When rhombohedral Pt-Ni compound PtNi4 in R-3m, #166 (+1% biaxial strain parallel to (0001)) is calculated with PET-OMat-S (machine-learned potential), the strain energy is 3.133 meV per atom and the direction-averaged in-plane stress σ_ip (positive for tension) is 4.089 GPa.

When rhombohedral ordered Sn0.5Ge0.5Se in R3m, #160 is calculated with PET-OMAD-S (machine-learned potential), the atomic volume is 23.9 Å³/atom.

We ran HSE06@PBE on matlockite PbFCl and found that its computed energy band gap is 4.44 eV. As measured, it has an optical gap of 4.59 eV (single crystal, transmission edge).

When Ag2ZnSnTe4 in I-42m (-1.5% uniaxial strain along [001]) is calculated with MACE-MPA-0 (machine-learned potential), the atomic volume is 33.1 Å³/atom.

When Ge3Si in R3m is calculated with DFT (PBE), the formation energy is 0.02 eV/atom.

When monoclinic Au-Ag-In-Pb compound AuAg7InPb in Pm, #6 is calculated with DFT (PBEsol), the average nearest-neighbor distance at the 12-coordinate Pb site is 3.057 angstrom.

When monoclinic hafnium titanium iridium silicide HfTi2IrSi4 in Pm, #6 (-1.2% biaxial strain parallel to (001)) is calculated with MACE-MPA-0 (machine-learned potential), the strain energy is 2.433 meV per atom and the direction-averaged in-plane stress σ_ip (positive for tension) is -2.159 GPa.

When RuCo in C2/m is calculated with MACE-MPA-0 (machine-learned potential), the bulk elastic modulus is 255 GPa.

When tetragonal indium manganese tin telluride In2MnSnTe4 in I-42m, #121 ((001) biaxial strain, ε_∥ = +1.6%, ε_⊥ = 0) is calculated with DFT-LDA, the maximum site-projected spin moment is 3.967 Bohr magnetons.

When graphite (C) in P63/mmc (+3.38% shear strain between [1-100] and [11-20]) is calculated with r2SCAN+rVV10, the lowest optical phonon frequency at Γ (imaginary shown as negative) is 37.62 cm⁻¹.

When tetragonal yttrium scandium indium nitride Y2Sc4InN7 in I4mm, #107 (shear strain of +2.25% between the [100] and [001] directions) is calculated with DFT (PBEsol), the mean NN distance is 2.220 angstrom, the shortest Sc–neighbor distance in the first coordination shell is 2.138 angstrom and the maximum first-shell Sc–neighbour separation r_max is 2.447 angstrom.

We ran DFT-LDA on hexagonal Ge2SiC in P-6m2, #187 and found that its atomic volume is 18.9 Å³/atom.

When CuPt-ordered Ga0.5Al0.5As (-4.5% axial strain in the [0001] direction) is calculated with DFT (PBEsol), the computed energy band gap is 0.39 eV.

When rhombohedral ScTiBiAlO6 in R3, #146 (-0.8% biaxial strain parallel to (0001)) is calculated with DFT (PBEsol) (remark: doubtful: the cells may differ in a second way, such as a distortion that only some of them made, so their differences needn't come from the stated change), the magnetization M is 0.07 μB per atom.

When Hf3GeO8 in Pmm2 is calculated with DFT (PBEsol) (remark: doubtful), the computed energy band gap is 2.08 eV.

We ran r2SCAN meta-GGA on monoclinic Ga2S3 in Cc, #9 and found that its computed energy band gap is 2.33 eV. In the lab, it shows a band gap of 3.2 eV.

We ran DFT (PBE) on Ba2ZrSnO6 in Fm-3m (+0.75% uniaxial strain along [111]) and found that its conduction-band effective mass is 0.46 mₑ.

When trigonal hafnium tungsten molybdenum nitride Hf2WMo3N6 in P3m1, #156 is calculated with DFT (PBEsol), the atomic volume is 10.4 Å³/atom.

We ran DFT (PBEsol) on tetragonal gallium aluminum arsenide Ga2AlAs3 in I-4m2, #119 and found that its atomic volume is 22.8 Å³/atom.

We ran SevenNet-l3i5 (machine-learned potential) on rhombohedral ordered Li0.5Na1.5O in R-3m, #166 and found that its atomic volume is 19.1 Å³/atom.

We ran LAK on cubic rhenium telluride ReTe2 in Pa-3, #205 and found that its D(E) averaged from about 0.4 eV below to about 0.4 eV above E_F is 0.297 states/eV per atom, its electron spin polarization in an energy window around E_F is -79.77 % and its maximum site-projected spin moment is 1.113 Bohr magnetons.

When orthorhombic tungsten molybdenum rhenium selenide WMo2ReSe8 in Pmm2, #25 is calculated with PBE+D3(BJ), the atomic volume is 19.6 Å³/atom.

We ran SCAN on ZrMoC2 in R-3m (on the lattice of ZrNbC2) and found that its D(E) averaged from about 0.2 eV below to about 0.2 eV above E_F is 0.315 states/eV per atom and its average electron speed at the Fermi level is 5.019 10⁵ m/s.

We ran r2SCAN+rVV10 on triclinic CuH4CoO4 in P-1, #2 (remark: doubtful: it includes the strain energy of another functional's geometry) and found that its formation energy is -0.98 eV/atom.